Simulation summary

| Crystal | Space group | Case | experiment | Theory | Remark | Result |
|---|---|---|---|---|---|---|
| PdZnP4 | Pc | -2% uniaxial strain along [001] | - | PET-MAD-S 1.6 (machine-learned potential) | - | mean atomic volume 16.9 A^3/atom |
| PdSeS | P21/c | - | - | rVV10 | - | shortest bond length from S to its first coordination sphere 2.139 Å; first-shell S bond distance (max.) 2.417 Å |
| gallium(III) antimonide | R3̄m | - | GaSb (phase not stated): band gap = 0.68 eV (300 K, thermal band gap) | GGA-PBE | - | calculated band gap 0.00 eV |
| HgBr | I4/mmm | - | a = 4.659, c = 11.132 Å (tetragonal), density = 7.51 g/cm³ | r2SCAN+D3(BJ) | - | lattice constant a 4.643 Å; c 11.29 Å; crystallographic density D_x 7.652 g cm⁻³; mean nearest-neighbour distance 2.588 Å; shortest bond length from Hg to its first coordination sphere 2.588 Å; first-shell Hg bond distance (max.) 2.592 Å |
| BaSrZr2O6 | Pmm2 | - | - | GGA-PBE | - | K_0 141 GPa |
| LiBeAs | P63/mmc | - | - | GGA-PBE | - | arithmetic mean of the Voigt and Reuss shear moduli 35.46 GPa; Young's modulus E in the Hill approximation 85.70 GPa; stiffness matrix element C11 183.6 GPa; stiffness matrix element C12 49.09 GPa; stiffness matrix element C13 10.61 GPa |
| Cu₂Mg Laves phase | - | under 10 GPa pressure | Cu2Mg (Fd-3m) at ambient pressure: volume = 14.42 Å³/atom (diffraction) | GGA-PBE | - | mean atomic volume 13.4 A^3/atom |
| CNV₂ | P3̄m1 | -2% uniaxial strain parallel to [0001] | - | GGA-PBEsol | - | average Poisson strain 0.593 % |
| InGa2AlO6 | Cm | -2% uniaxial strain along [100] | - | GGA-PBE | - | lattice constant a 12.34 Å; b-axis lattice constant 3.146 Å; c 6.023 Å; crystallographic density D_x 5.504 g cm⁻³; mean nearest-neighbour distance 1.897 Å; shortest bond length from Al to its first coordination sphere 1.894 Å |
| ilmenite CdSnO3 | R-3 | - | - | SevenNet-0 (machine-learned potential) | - | mean atomic volume 13.6 A^3/atom |
| K2AgGaCl6 | Fm-3m | - | - | GGA-PBEsol | - | heat of formation -1.37 eV per atom |
| FeSeS | Pmn21 | +1.2% biaxial strain in the (100) plane | - | GGA-PBEsol | without LO-TO splitting | highest Γ-point phonon frequency 397 1/cm |